Calculations on willemite-II trisilicon tetranitride with DFT-PBE yield a V/N of 10 Å^3/atom. As measured, Si3N4 (P63/m) has a volume of 10.40 Å³/atom (295 K, diffraction).
Calculations on L10 iron palladium with AM05+SOC yield a computed band gap E_g of 0.0 eV.
With revPBE, we obtain for Co₅Ru (P2/m) (+1% axial strain in the [010] direction) a magnetic moment per atom of 1.4 Bohr magnetons per atom.
With PBEsol0, we obtain for CsGeBrI₂ (Cm) a computed band gap E_g of 1.9 eV.
With MACE-MPA-0 (machine-learned potential), we obtain for γ-CuTi-type AgTi (under biaxial strain of -0.8% in the (110) plane) a V/N of 18 Å^3/atom. Experimentally, unstrained AgTi (P4/mmm) has a volume of 17.17 Å³/atom (diffraction).
Calculations on AlGaInP₃ (P3m1) (under biaxial strain of +1.5% in the (112̄0) plane) with PBE+D3(BJ) yield an average electron effective mass of 0.11 m_e.
With PW91, we obtain for CoIr₂Ru₃ (P3̄m1) (+1.5% axial strain in the [0001] direction) a density of states within about 0.2 eV of the Fermi energy of 1.067 states/eV per atom, a spin polarization near the Fermi level of -10.01 % and a max. atomic spin moment m_s of 1.388 μB.
Calculations on MnP-type nickel monosilicide (Pnma) (under biaxial strain of +2.4% in the (001) plane) with GFN1-xTB (tight binding) (remark: doubtful: it relaxed to a cell whose proportions differ from the given one's by over 8%) yield a V/N of 14 Å^3/atom. In the lab, unstrained NiSi (Pnma) shows a volume of 12.09 Å³/atom (diffraction).
Calculations on Mg₂SSe (Cm) with DFT-PBEsol yield a V/N of 24 Å^3/atom.
Calculations on a sheet of MnBi2S4 with hybrid DFT (HSE06) yield a CBM depth below vacuum of 4.4 eV.
With optB88-vdW, we obtain for Al₂Ni₉Nb (P4/mmm) (+1.5% axial strain in the [100] direction) a computed band gap E_g of 0.0 eV.
Calculations on orthorhombic ruthenium ditelluride with HSEsol yield a computed lowest direct band-gap energy E_dir of 1.679 eV.
With DFT (r2SCAN), we obtain for hexagonal molybdenum monophosphide (under biaxial strain of +2% in the (101̄0) plane) a density of states within about 0.2 eV of the Fermi energy of 0.376 states/eV per atom, a Fermi velocity averaged over the Fermi surface of 6.322 10⁵ m/s, an energy difference ΔE with respect to the unstrained lattice of 16.30 meV/atom and an average in-plane stress (tensile positive) of 9.035 GPa.
Calculations on Hf2Ta3C5 (R-3m) (+1% biaxial strain in the (0001) plane) with DFT (LDA) yield a density of states within about 0.2 eV of the Fermi energy of 0.277 states/eV per atom.
With rev-vdW-DF2, we obtain for As₄S₄TeSe (Imm2) (+3% axial strain in the [100] direction) a V/N of 28 Å^3/atom.
With PBE0@PBE, we obtain for PbSiO4 (I-4m2) a computed lowest direct band-gap energy E_dir of 2.931 eV.